Simulation summary

Formula, Symmetry, Functional, Remark, Result, experiment
olivine FeLiO4P, -, rev-vdW-DF2, -, a 10.286 Å; b-axis lattice constant 6.002 Å; lattice parameter c 4.693 Å, "a = 10.332, b = 6.01, c = 4.692 Å (diffraction, on the paper's own axes)"
CdCl2, R-3m, BLYP, it relaxed far from the starting structure, a 3.994 Å; lattice parameter c 31.909 Å, "a = 3.854, c = 17.46 Å (hexagonal)"
galenobismutite (Bi2PbS4), -, HSE06+D3, -, a 11.545 Å; b-axis lattice constant 4.022 Å; lattice parameter c 14.320 Å, "a = 11.742, b = 4.081, c = 14.522 Å (diffraction, on the paper's own axes)"
PrH2, Fm-3m, rev-vdW-DF2, -, a 5.533 Å, a = 5.517 Å (diffraction)
hexagonal B2Ta, -, vdW-DF-cx, -, a 3.095 Å; lattice parameter c 3.301 Å, "a = 3.097, c = 3.225 Å (C32, 66.3 at% B)"
orthorhombic Ba2O4Si, Pnma, DFT-PBEsol, -, a 7.461 Å; b-axis lattice constant 5.755 Å; lattice parameter c 10.202 Å, "a = 7.513, b = 5.772, c = 10.225 Å (diffraction, on the paper's own axes)"
AlCNb2 MAX phase, P63/mmc, revTPSS, -, a 3.095 Å; lattice parameter c 13.908 Å, "a = 3.107, c = 13.888 Å (polycrystal, aluminium-poor samples)"
hexagonal NbSi2, -, r2SCAN0, -, a 4.763 Å; lattice parameter c 6.547 Å, "a = 4.8, c = 6.59 Å (C40)"
B2 AlSc, Pm-3m, rVV10, -, a 3.370 Å, "a = 3.45 Å (CsCl type, 298 K)"
Nd3Ni13B2, P6/mmm, rVV10, -, a 5.066 Å; lattice parameter c 10.995 Å, a = 5.023 Å (298 K)
C2Ca, I4/mmm, r2SCAN+rVV10, -, a 3.845 Å; lattice parameter c 6.381 Å, "a = 3.87, c = 6.37 Å (C11 tetragonal)"
filled skutterudite LaP12Ru4, -, r2SCAN0, -, a 8.023 Å, a = 8.06 Å (powder)
Ge3NaP3, Pmc21, DFT-PBEsol, -, a 3.613 Å; b-axis lattice constant 8.363 Å; lattice parameter c 10.314 Å, "a = 3.628, b = 8.407, c = 10.332 Å (93 K, diffraction, on the paper's own axes)"
fcc Pb, -, revPBE+D3, -, a 4.937 Å, "a = 4.95 Å (fcc (A1), 293 K, 99.99% purity, X-ray diffraction)"
CdO, Fm-3m, HSEsol, -, a 4.656 Å, "a = 4.72 Å (rock salt, X-ray diffraction)"
wolframite-type MgWO4, P2/c, revTPSS, -, a 4.710 Å; b-axis lattice constant 5.700 Å; lattice parameter c 4.936 Å; beta 90.56 °, "a = 4.689, b = 5.675, c = 4.928 Å (wolframite, powder x-ray diffraction, on the paper's own axes)"
I2Mo, Cmce, OFR2, -, a 16.199 Å; b-axis lattice constant 12.618 Å; lattice parameter c 12.613 Å, "a = 15.803, b = 12.562, c = 12.562 Å (diffraction, on the paper's own axes)"
CuLaOSe, P4/nmm, LAK, -, a 4.102 Å; lattice parameter c 9.047 Å, "a = 4.067, c = 8.801 Å"
AsI3, R-3, hybrid DFT (HSE06), -, a 7.553 Å; lattice parameter c 23.111 Å, "a = 7.215, c = 21.468 Å"
EuSe2, I4/mcm, DFT (r2SCAN), -, a 6.372 Å; lattice parameter c 7.645 Å, "a = 6.396, c = 7.859 Å (tetragonal, single crystal, 273 K, single-crystal X-ray diffraction)"
YAl2, Fd-3m, revPBE, -, a 7.922 Å, a = 7.853 Å (C15)
B1 SSr, -, r2SCAN+D3, -, a 6.010 Å, a = 6.02 Å (298 K)
S4TaTl3, I-43m, MS2, -, a 7.688 Å, a = 7.67 Å (diffraction)
RbPb2Cl5, P21/c, DFT-PBEsol, -, a 8.920 Å; b-axis lattice constant 7.917 Å; lattice parameter c 12.490 Å; beta 90.13 °, -
smithsonite (CO3Zn), R-3c, DFT-PBEsol, -, a 4.655 Å; lattice parameter c 14.885 Å, "a = 4.653, c = 15.025 Å (calcite type (smithsonite), 299 K, X-ray diffraction)"
As2In2Sr, P63/mmc, HSEsol, -, a 4.203 Å; lattice parameter c 18.013 Å, "a = 4.215, c = 18.067 Å (hexagonal)"
BaCoF4, Cmc21, RPBE, -, a 4.281 Å; b-axis lattice constant 15.354 Å; lattice parameter c 6.037 Å, a = 4.21 Å (on the paper's own axes)
scheelite O4SrW, I41/a, optB86b-vdW, -, a 5.427 Å; lattice parameter c 11.947 Å, "a = 5.417, c = 11.951 Å (powder, diffraction)"
S3Ti, P21/m, PBE+D3, -, a 4.904 Å; b-axis lattice constant 3.372 Å; lattice parameter c 8.683 Å; beta 97.20 °, "a = 4.948, b = 3.379, c = 8.748 Å (single crystal, single-crystal X-ray diffraction, on the paper's own axes)"
D023 Al3Zr, -, r2SCAN+D4, -, a 3.990 Å; lattice parameter c 17.178 Å, "a = 4.014, c = 17.315 Å (powder X-ray diffraction)"
Co2GaTi, Fm-3m, r2SCAN+rVV10, -, a 5.799 Å, a = 5.848 Å (298 K)
iridarsenite (IrAs2), P21/c, DFT (r2SCAN), -, a 6.090 Å; b-axis lattice constant 6.097 Å; lattice parameter c 6.189 Å; beta 112.89 °, "a = 6.055, b = 6.072, c = 6.159 Å (powder, on the paper's own axes)"